Calculated properties

[GGA-PBEsol] Li4UO5 in I4/m: a = 6.683 Å, length of lattice vector c = 4.412 Å; vs expt.: a = 6.736, c = 4.457 Å (298 K, powder neutron diffraction)
[r²SCAN] Sc2ZnAl3 intermetallic in P63/mmc, (10-10) slab, 9.2 Å thick: surface energy γ = 1.4 J/m^2
[r²SCAN+D4] mercury zinc sulfide (HgZn4S5) in I-4, neutral hydrogen interstitial, 30-atom cell, μ_i = μ_i(pure element): E_form = 1.9 eV
[LDA] Zr4I4Br3Cl in P1 (remark: doubtful: the gap is so narrow that the bands may be inverted): hole effective mass m_h* harmonically averaged over directions = 0.825 m₀
[GGA-PBEsol] barium titanium aluminum oxide (BaTi2AlO6) in Cm, neutral hydrogen interstitial, calculated in a cell of 30 atoms: electronic density of states near the Fermi level (within about 0.4 eV) = 0.315 states/eV per atom, spin polarisation near the Fermi level = 48.80 %, net spin magnetisation per cell = 1.996 Bohr magnetons, maximum spin magnetic moment on a single atom = 0.303 Bohr magnetons
[r²SCAN+rVV10] Cs2Mn3Se4 in Ibam, neutral Se vacancy, 36-atom cell (remark: not the ground state): net spin magnetisation per cell = 60 Bohr magnetons, maximum spin magnetic moment on a single atom = 4.561 Bohr magnetons
[GGA-PBEsol] PtCu intermetallic in I41/amd, (001) slab, 15.2 Å thick: surface energy γ = 2.1 J/m^2
[PET-MAD-S 1.6 (machine-learned potential)] cesium potassium palladium hydride (CsKPdH4) in I-4m2, (100) slab, 12.1 Å thick: surface energy γ = 0.2 J/m^2
[GGA-PBEsol] Sc4AsS3 in I4/mmm, (100) slab, 10.4 Å thick: electron work function = 3.1 eV
[r²SCAN] TaNb2MoCo8 intermetallic in P-4m2, zirconium-for-niobium substitution, 1 out of 4: energy of substitution = -0.3 eV
[GGA-PBEsol] spodumene (LiAlSi2O6), (001) slab, 9.8 Å thick: surface energy γ = 1.5 J/m^2
[BEEF-vdW] LaAg4In8 in C2/m: electronic density of states near the Fermi level (within about 0.4 eV) = 0.384 states/eV per atom
[PET-MAD-S 1.6 (machine-learned potential)] francium lutetium sulfide (FrLuS2) in R-3m, (11-20) slab, 6.0 Å thick: surface energy γ = 0.6 J/m^2
[BEEF-vdW] iron(IV) chloride (FeCl4) in Cmmm, neutral interstitial iron, calculated in a cell of 30 atoms (remark: doubtful: the moment doesn't fit the electron count, so bands are partly filled on this k-mesh): net spin magnetisation per cell = 4.743 Bohr magnetons, maximum spin magnetic moment on a single atom = 3.772 Bohr magnetons
[HSE06] NbCoNiAl in F-43m, (110) surface, 8.3 Å film: total magnetic moment per atom = 0.5 μB/atom
[r²SCAN] vacancy-ordered double perovskite rubidium hexachlorozirconate in Fm-3m, (111) slab, 11.7 Å thick: electron affinity = 3.2 eV
[GGA-PBEsol] ZrFe6Ge6 in P6/mmm, (10-11) surface, 7.6 Å film (remark: not the ground state): average nearest-neighbor distance ⟨d_NN⟩ = 2.440 Å, slab thickness between the outermost nuclei = 6.439 Å, minimum nearest-neighbour distance = 2.327 Å
[GGA-PBEsol] titanium selenide (Ti5Se4) in I4/m, lead-for-titanium substitution (7-fold site), 1 out of 15: energy of substitution = 3.7 eV
[r²SCAN+rVV10] Ti3Co4Al intermetallic in P4/mmm, tin-for-aluminum substitution, 1 out of 4: electronic density of states near the Fermi level (within about 0.4 eV) = 0.392 states/eV per atom, spin polarisation near the Fermi level = 83.02 %, net spin magnetisation per cell = 12.79 Bohr magnetons, maximum spin magnetic moment on a single atom = 1.230 Bohr magnetons
[SCAN] Zr5NiPt2 intermetallic in P-4m2 (remark: doubtful: it includes the strain energy of another functional's geometry): ΔE_f = -0.7 eV atom⁻¹
[HSE06] Ti3Au3Zn3AlGa2 in P-1: ΔE_f = -0.4 eV atom⁻¹
[r²SCAN] Ag2In3 intermetallic in P4/mbm, (100) slab, 3.7 Å thick: average nearest-neighbor distance ⟨d_NN⟩ = 2.852 Å, slab thickness between the outermost nuclei = 2.105 Å, minimum nearest-neighbour distance = 2.800 Å
[vdW-DF-C09] zirconium titanium selenide (ZrTiSe4) in P2/m, scandium-for-titanium substitution, 1 out of 4: electronic density of states near the Fermi level (within about 0.4 eV) = 0.213 states/eV per atom
[r²SCANh] AgFeI4 in I-4 (remark: not the ground state; doubtful): calculated widest gap in the density of states around E_F = 1.436 eV, calculated gap between the highest occupied and lowest unoccupied levels = 1.436 eV